Simulation summary

Within r2SCAN meta-GGA, Ba2ZrO3 (Immm) is found to have a bulk modulus of 83 GPa.
Within r2SCAN meta-GGA, Mn4Co4Ni4GeSi3 (P-43m) is found to have a volume of 11.6 Å³ per atom.
Within a learned potential, on a structure that the potential relaxed and DFT didn't, cubic Hf26Mo6N31 (Pm-3m, no. 221) is found to have a volume by a learned potential, on a structure that it relaxed and DFT didn't of 11.40 Å³ per atom, a formation energy by a learned potential, on a structure that it relaxed and DFT didn't of -1.604 eV per atom and an energy above rivals by a learned potential, on a structure that it relaxed and DFT didn't of 60 meV per atom.
Within HSE06 hybrid DFT, trigonal CaBe11Se12 (P-31m, no. 162) is found to have a magnetic moment of 0.00 μB per atom.
tetragonal NbMoS (P4/nmm, no. 129) was studied in HSE06 hybrid DFT, where its calculated band gap equals 0.00 eV.
Within r2SCAN meta-GGA, cubic ScMg3 (Pm-3m, no. 221) is found to have a volume of 22.8 Å³ per atom.
orthorhombic Ba7Ca8SnO16 (Pmc21, no. 26) was studied in r2SCAN0, where its density equals 4.93 g/cm³ and its energy above competing phases equals 118 meV/atom.
Within r2SCAN meta-GGA, CsC8 (P6222) is found to have a magnetic moment of 0.00 μB per atom.
Within HSE06 hybrid DFT, Mg2CdSe3 (Cc) is found to have a calculated least direct gap of 2.89 eV and a calculated band gap with spin-orbit coupling of 2.76 eV.
Within r2SCAN+rVV10, trigonal Mg3AsP (P3m1, no. 156) is found to have a formation energy of -0.77 eV per atom.
monoclinic TeSe2 (110) (C2, no. 5) was studied in r2SCAN+rVV10, where its surface energy equals 0.26 J/m².
Within r2SCAN+rVV10, tetragonal KInSe2 (110) (I4/mcm, no. 140) (remark: about 2.3 eV more on a face of like energy) is found to have a semilocal ionisation energy of 3.75 eV and a semilocal electron affinity of 1.53 eV.
The (001) surface of CsNaGe2O5 (P21/c) was studied in r2SCAN meta-GGA, where its ionization energy equals 4.39 eV.
Within r2SCAN+rVV10, cubic Na3TlCl4 (Pm-3m, no. 221) is found to have a density of 3.36 g/cm³, an energy above competing phases of 94 meV/atom and a cohesive energy of 3.20 eV/atom.
Within HSE06 hybrid DFT, tetragonal BaSr3Mn2Ti2O12 (P-4m2, no. 115) is found to have a calculated band gap of 2.61 eV.
Within AMSET in r2SCAN with spin-orbit coupling, BaSrC3 (Cm) (temperature: 300, carriers: electrons, doping: 19) is found to have a mobility of electrons at 300 K by AMSET of 26 cm²/(V s), a Seebeck coefficient with 10¹⁹ electrons per cm³ at 300 K by AMSET of -250 μV/K and a peak power factor with electrons at 300 K by AMSET of 7.7 μW/(cm K²).
rhombohedral lithium hexafluoroantimonate (R-3, no. 148) was studied in HSE06 hybrid DFT, where its calculated band gap equals 7.76 eV.
Within r2SCAN meta-GGA, Pt6Si2As (I4/mmm) is found to have a volume of 16.1 Å³ per atom.
Within r2SCAN meta-GGA, the (110) surface of Sr2Zr3O8 (C2/m) is found to have a surface energy of 1.06 J/m².
monoclinic LiMgAlP2 (P21/c, no. 14) was studied in r2SCAN meta-GGA, where its magnetic moment equals 0.00 μB per atom.
Within r2SCAN meta-GGA, monoclinic neodymium tantalate (P21/c, no. 14) is found to have a formation energy of -3.38 eV per atom.
cubic Fe12Co9Ge2C6 (Fm-3m, no. 225) was studied in DFT (PBEsol), where its bulk modulus equals 286 GPa.
Within r2SCAN meta-GGA, orthorhombic SRO (Cmcm, no. 63) is found to have a formation energy of -2.02 eV per atom.
Within r2SCAN meta-GGA, triclinic Cs2Na2SnSi11As10P2 (P1, no. 1) is found to have a density of 3.29 g/cm³, an energy above competing phases of 50 meV/atom and a cohesive energy of 3.61 eV/atom.
Within RPBE, cubic Li3IrPd4Cd4In4 (110) (Fm-3m, no. 225) (remark: relaxed again to a volume 8% larger than its try's) is found to have an adsorption energy of C by RPBE of 2.77 eV.
Within r2SCAN meta-GGA, trigonal Sr4Ir2O9 (P321, no. 150) is found to have a formation energy of -2.12 eV per atom.
Within r2SCAN+rVV10, triclinic Sc3Ge6SbTe12 (010) (P-1, no. 2) is found to have a surface energy of 0.43 J/m².
Within r2SCAN meta-GGA, cubic ScAg3Hg4 (110) (Im-3m, no. 229) is found to have a work function of 3.89 eV.
Within r2SCAN meta-GGA, monoclinic RaAgAuGeS4 (C2, no. 5) is found to have a magnetic moment of 0.00 μB per atom.
Within r2SCAN meta-GGA, trigonal Ta4Pt2C3 (P-3m1, no. 164) is found to have a formation energy of -0.62 eV per atom.
Within r2SCAN meta-GGA, tetragonal Tl4MoO5 (I-4, no. 82) is found to have a magnetic moment of 0.00 μB per atom.
Within r2SCAN meta-GGA, scheelite-type barium molybdate (I41/a, no. 88) is found to have a volume of 16.8 Å³ per atom. When it is measured, the volume is 16.67 Å³/atom (298 K, diffraction).